Computed values

r²SCAN gives V₃BrCl₅ in Cm a density of 3.47 g/cm^3, an energy relative to competing phases of 34 meV per atom and an E_coh per atom of 4.04 eV per atom.
r2SCAN+rVV10 predicts that AlSCl in Iba2 has an atomic volume of 25 Å3/atom.
When CoF2 (P42/mnm) is measured, the ordered moment is 2.57 μB (for Co, at a low temperature). r2SCAN+U gives fluorite-type cobalt difluoride a site magnetic moment (max.) of 2.71 Bohr magnetons, a spontaneous magnetization of 0.00 T and a lowest energy among non-FM spin configurations, referenced to FM of -10 meV per magnetic atom.
r2SCAN+rVV10 predicts that Cs2KAlAs2 in Ibam has an atomic volume of 34 Å3/atom.
r²SCAN predicts that lithium palladium boride (LiPdB) in F-43m has an atomic volume of 11 Å3/atom.
r²SCAN gives CuFeSeS in C222 a density of 4.66 g/cm^3, an energy relative to competing phases of 79 meV per atom and an E_coh per atom of 3.90 eV per atom.
r2SCAN+U gives FeZrF6 in Immm a density of 3.20 g/cm^3 and an energy relative to competing phases of 22 meV per atom.
r2SCAN+rVV10 predicts that Sr3Os2Tc2O12 in P-4m2 has a theoretical direct band gap of 0.96 eV.
r2SCAN+U predicts that strontium tantalum vanadium oxide (Sr₂TaVO₆) in C2/m has a theoretical bandgap of 1.1 eV.
r2SCAN+rVV10 gives cesium strontium trifluoride in Pnma an atomic volume of 21 Å3/atom.
r²SCAN predicts that zirconium lead phosphide (Zr₅Pb₃P) in P6₃/mcm has an atomic volume of 22 Å3/atom.
r2SCAN+U gives K₂Co(SeO₃)₂ in C2/m (remark: the magnetic order is undecided) a total magnetic moment per atom of 0.0 Bohr magnetons per atom.
DFT-LDA predicts that the Hf-Zr-Ir compound HfZr₅Ir₃ in Fmmm (compare: mixture) has a volume in the local-density approximation of 19.15 Å3/atom and a LDA formation energy of -0.669 eV per atom.
HSE predicts that lanthanum gold oxide (LaAuO₃) in C2/c has a theoretical direct band gap of 3.23 eV, a density of 8.54 g/cm^3 and an energy relative to competing phases of 43 meV per atom.
r²SCAN predicts that NaMoSi₂O₆ in C2/c has a theoretical bandgap of 2.5 eV.
As measured, CuSbS2 (Pnma) has a smallest direct gap of 1.6 eV (300 K, optical absorption) and a density of 5.01 g/cm³ (chalcostibite, calculated from X-ray cell). r2SCANh predicts that chalcostibite copper antimony disulphide has a theoretical direct band gap of 1.56 eV, a density of 4.94 g/cm^3 and an energy relative to competing phases of -12 meV per atom.